Simulation summary

[DFT (PBE)] tetragonal BaCdFSb(100) surface [P4/nmm], d_slab = 4.6 Å (remark: doubtful): minimum atomic pair distance r_min = 2.560 Å
[DFT (PBEsol)] orthorhombic MoNb [Cmmm]: volume = 16.3 Å^3/atom
[hybrid DFT (HSE06)] monoclinic germanium phosphide [C2/m]: calculated energy gap = 0.81 eV [experiment: band gap 0.9 eV]
[DFT (PBE)] rhombohedral ordered ScIn0.5Ga0.5O3 [R3], neutral Sc vacancy (V_Sc) (site 2 of 2), 40-atom simulation cell, with respect to the elemental phases (remark: doubtful: it includes the strain energy of another functional's geometry): energy of formation = 13.33 eV
[PBE+D3(BJ)] AgBiAsI [R3m], (11-20) surface, 6.2 Å film (remark: doubtful: it includes the strain energy of another functional's geometry): surface energy = 0.50 J m-2
[HSE06@PBE] rhombohedral BiNaSSe(11-20) surface [R3m], d_slab = 6.1 Å: electron affinity (EA) = 3.75 eV
[DFT (LDA)] trigonal CrGeTe2 [P-3m1] (remark: doubtful: it includes the strain energy of another functional's geometry): ΔEf = 0.10 eV/atom
[HSE06@PBE] NbNO [I41md], (100) surface, 7.8 Å film: electron affinity (EA) = 4.25 eV
[HSE06@PBE] r-BN [R3m], sheet, 1 layer: ionization energy = 6.63 eV
[DFT (r2SCAN)] trigonal Mg2Sb3(11-20) surface [P-3m1], d_slab = 4.8 Å: DOS near EF (about ±0.2 eV) = 0.594 states/eV per atom
[r2SCAN+SOC] WC-type niobium nitride(11-20) surface, d_slab = 8.8 Å: calculated energy gap = 0.00 eV [experiment: bulk NbN (phase not stated): band gap 0 eV (a metal, no gap)]
[SCAN] tetragonal ordered PbHf0.5Ti0.5O3 [I4mm]: calculated largest eigenvalue gap in the neighborhood of the Fermi level = 2.647 eV, calculated energy gap between occupied and unoccupied states = 2.647 eV
[PBEsol+D3(BJ)] trigonal CaH2O2 [P-3m1], ultrathin sheet, layer count 1: electron affinity (EA) = 1.11 eV
[DFT (PBE)] hcp cobalt(0001) surface [P63/mmc], d_slab = 15.9 Å: net spin moment = 1.61 μB/atom
[DFT (LDA)] β-gallium selenide, ultrathin sheet, 3-layer stack: cleaving energy = 0.14 J m-2
[BLYP] monoclinic ordered W0.5Mo0.5Te2 [Cm], ultrathin sheet, 2-layer stack: calculated energy gap = 1.01 eV